Computed values

Within GAM, TiPtSi [F-43m, cubic] is found to have a calculated VBM–CBM gap of 0.5 eV.
Ni2GeO4 [Fd-3m] (at 12 GPa) was studied in HSE12s, where its calculated VBM–CBM gap equals 4.8 eV.
Within AM05, W6PtAl [Pm-3] (on the lattice of Nb6PtAl) is found to have a calculated VBM–CBM gap of 0.0 eV.
Within MS1, MnPb2 [I4/mcm] (+3% shear strain between [110] and [001]) is found to have a calculated VBM–CBM gap of 0.0 eV.
ScPt5Al2 [I4/mmm] was studied in HSE06, where its calculated VBM–CBM gap equals 0.0 eV.
Within optB86b-vdW, Hf2Nb2In [I4/mmm, tetragonal] is found to have a calculated VBM–CBM gap of 0.0 eV.
EuCu2Sn2 [C2/m] was studied in HSE06, where its calculated VBM–CBM gap equals 0.0 eV.
Within TPSSh, Mg4AlNbO8 [F-43m, cubic] is found to have a calculated VBM–CBM gap of 4.8 eV.
HfTiO [P3m1, trigonal] (lattice fixed to that of HfZrO) was studied in HSE06, where its calculated VBM–CBM gap equals 0.0 eV.
Within r2SCAN, GaAlNSb [R3m] is found to have a calculated VBM–CBM gap of 0.0 eV.
Within DD-r²SCANH, cubic cadmium difluoride (-2.25% strain along the [111] axis, no transverse cell relaxation) is found to have a calculated VBM–CBM gap of 7.5 eV. Measurements on unstrained CdF2 (cubic fluorite, Fm-3m) find a band gap of 8.0 eV.
Within PBEsol, IrPdCuAl [F-43m, cubic] (uniaxial strain ε = -1% along [110]) is found to have a calculated VBM–CBM gap of 0.0 eV.
Within HISS, TiNiCuAl [P63mc, hexagonal] is found to have a calculated VBM–CBM gap of 0.0 eV.
AgAsSe2 [R3m] was studied in TASK, where its calculated VBM–CBM gap equals 0.5 eV. As measured, AgAsSe2 (rocksalt (B1), Fm-3m) has a band gap of 0.9 eV.
AuAgPb4 [P4/mmm, tetragonal] was studied in HSE06, where its calculated VBM–CBM gap equals 0.0 eV.
zircon-type lutetium(III) phosphate (uniaxial strain ε = +3% along [001]) was studied in MVS, where its calculated VBM–CBM gap equals 7.1 eV. Measurements on unstrained LuPO4 (I41/amd) find a band gap of 8.3 eV.
Within HSE06, ZnGeAs2 [P-4m2] (remark: doubtful) is found to have a calculated VBM–CBM gap of 0.3 eV. Measurements on ZnGeAs2 (chalcopyrite, I-42d) find a band gap of 1.15 eV (at Γ).
ordered Ge0.25Si0.75 [P-4m2, tetragonal] (-0.75% (001) biaxial strain) was studied in PBEsol, where its calculated VBM–CBM gap equals 0.2 eV.
Within r²SCAN+D3(BJ), Ti2SSe2Te [P3m1] (on the lattice of Hf2SSe2Te) is found to have a calculated VBM–CBM gap of 0.0 eV.
Within mBEEF, Mg2SSe [R-3m] (at 5 GPa) is found to have a calculated VBM–CBM gap of 2.9 eV.
Within PBEsol, Cs2PtS2 [Immm, orthorhombic] is found to have a calculated VBM–CBM gap of 1.1 eV.
CdAl4P4Te [R3m, rhombohedral] (lattice fixed to that of CdAl4P4Se) was studied in HSE06, where its calculated VBM–CBM gap equals 0.7 eV.
Within B3PW91, beta-TaNO [P21/c, monoclinic] is found to have a calculated VBM–CBM gap of 3.4 eV. In the lab, it shows a band gap of 2.4 eV.
SrAlGaB2O7 [R3, rhombohedral] (-1.5% (0001) biaxial strain) was studied in HSE06, where its calculated VBM–CBM gap equals 6.1 eV.
Within HSE06, In3AsS3 [Cm, monoclinic] (+4.5% strain along the [001] axis, no transverse cell relaxation) is found to have a calculated VBM–CBM gap of 0.8 eV.
zircon-type yttrium vanadate was studied in DD-r²SCANH, where its calculated VBM–CBM gap equals 5.3 eV. As measured, it has an optical gap of 3.78 eV (at an unstated temperature, by optical absorption, on a single crystal).
rock salt zinc monoxide [Fm-3m, cubic] (+1.5% strain along the [001] axis, no transverse cell relaxation) was studied in DD-RSH-CAM, where its calculated VBM–CBM gap equals 3.5 eV. Experimentally, unstrained ZnO (P63mc) has a band gap of 3.2 eV (300 K).
BiGaO3 [Cm, monoclinic] was studied in HSE06, where its calculated VBM–CBM gap equals 3.5 eV.
LuTiN2 [R-3m, rhombohedral] was studied in PBEsol, where its calculated VBM–CBM gap equals 0.0 eV.
Within HSE06, ScInSe2 [P63/mmc, hexagonal] (+2% (0001) biaxial strain) is found to have a calculated VBM–CBM gap of 0.6 eV.
Within HSE06, IrPdCuGa [F-43m, cubic] (at p = 5 GPa) is found to have a calculated VBM–CBM gap of 0.0 eV.
Sr2Au4ZnAgAl4 [C2/m, monoclinic] was studied in r²SCAN+D4, where its calculated VBM–CBM gap equals 0.0 eV.